DFT results

- orthorhombic Mn2Al4Si5O18 [Cccm, No. 66]: r²SCAN+U calculated least direct gap 4.30 eV
- Cs2AuSn [I-42m]: hybrid DFT (HSE06) calculated least direct gap 1.04 eV, calculated band gap with spin-orbit coupling 0.99 eV
- orthorhombic Mn6As2Te3 [Cmme, No. 67]: hybrid DFT (HSE06) calculated least direct gap 1.68 eV
- orthorhombic ZnGa2S4 (zinc thiogallate) [Imma, No. 74]: hybrid DFT (HSE06) calculated least direct gap 0.61 eV
- tetragonal CsClO4 (cesium perchlorate) [P4/n, No. 85]: hybrid DFT (HSE06) calculated least direct gap 7.91 eV
- CsK6NaGe6Si2 [Pa-3]: hybrid DFT (HSE06) calculated least direct gap 2.17 eV
- monoclinic Lu2RuO5 [C2/m, No. 12]: DFT (r2SCAN) calculated least direct gap 0.16 eV
- triclinic CoSnF7 [P-1, No. 2]: HSE06+D3 calculated least direct gap 3.85 eV, density 4.17 g/cm³
- trigonal Mg10MnBi6Te2 [P3m1, No. 156]: hybrid DFT (HSE06) calculated least direct gap 0.76 eV
- monoclinic Cu2ZnSiSeS3 [Cm, No. 8]: hybrid DFT (HSE06) calculated least direct gap 2.28 eV, calculated band gap with spin-orbit coupling 2.27 eV
- tetragonal HfVO4 [I41/a, No. 88]: hybrid DFT (HSE06) calculated least direct gap 2.25 eV
- Lu2B4O9 [C2]: hybrid DFT (HSE06) calculated least direct gap 6.52 eV
- MgBeTe2 [I-42d]: hybrid DFT (HSE06) calculated least direct gap 2.85 eV
- BPN2 [Pmn21]: hybrid DFT (HSE06) calculated least direct gap 3.30 eV
- Rb4LiInSn3 [Cc]: hybrid DFT (HSE06) calculated least direct gap 1.14 eV, calculated band gap with spin-orbit coupling 1.02 eV
- tetragonal Ag2Th2N2TeSe [P4mm, No. 99]: hybrid DFT (HSE06) calculated least direct gap 1.61 eV
- GeSi2Te5 [P21/c]: r²SCAN+rVV10 calculated least direct gap 1.16 eV
- orthorhombic Ba2Zn11Mn2As2Te6Se6 [P2221, No. 17]: hybrid DFT (HSE06) calculated least direct gap 1.40 eV, calculated band gap with spin-orbit coupling 1.32 eV
- Hg2Ru2O7 [Fd-3m]: hybrid DFT (HSE06) calculated least direct gap 1.22 eV
- orthorhombic Sr2Zn2SiN4 [Ccce, No. 68]: DFT (r2SCAN) calculated least direct gap 2.69 eV
- monoclinic Fe2O(PO4) [C2/c, No. 15]: hybrid DFT (HSE06) calculated least direct gap 0.97 eV, density 4.13 g/cm³, energy above competing phases -6 meV/atom [observed: Fe2O(PO4) (α, Pnma): density = 4.039 g/cm³ (single crystal)]
- monoclinic SiO2 (silica) [C2/m, No. 12]: hybrid DFT (HSE06) calculated least direct gap 8.61 eV [observed: SiO2 (P42/mnm): optical gap = 8.75 eV (single crystal, 290 K, optical absorption threshold)]
- tetragonal Ba2YCu3O6 [P4/mmm]: DFT (r2SCAN) calculated least direct gap 0.56 eV
- SrNbVO6 [Pnc2]: DFT (r2SCAN) calculated least direct gap 2.78 eV
- orthorhombic MgAlNbWN4 [Pbcm, No. 57]: hybrid DFT (HSE06) calculated least direct gap 1.92 eV
- tetragonal GeS2 (germanium disulfide) [P42/nmc, No. 137], ISPIN = 1: r²SCAN+rVV10 calculated least direct gap 1.73 eV
- monoclinic KNa3(O2)4 [C2/m, No. 12]: r²SCANh calculated least direct gap 1.80 eV, density 2.31 g/cm³, energy above competing phases 1 meV/atom
- alpha-sodium monouranate: r²SCANh calculated least direct gap 3.24 eV, calculated band gap with spin-orbit coupling 2.93 eV, density 6.02 g/cm³, energy above competing phases -25 meV/atom [observed: Na2UO4 (orthorhombic, Fmmm): density = 5.51 g/cm³]
- monoclinic Zn3Ta2O8 [C2/c, No. 15]: hybrid DFT (HSE06) calculated least direct gap 5.46 eV [observed: band gap = 4.5 eV (powder, UV-Vis diffuse reflectance)]
- monoclinic KCu2H3S2O10 [C2/m, No. 12]: hybrid DFT (HSE06) calculated least direct gap 4.20 eV
- tetragonal RhVO4 (rhodium vanadate) [P43, No. 78]: hybrid DFT (HSE06) calculated least direct gap 1.68 eV
- monoclinic BP3O6N2 [C2, No. 5]: hybrid DFT (HSE06) calculated least direct gap 7.83 eV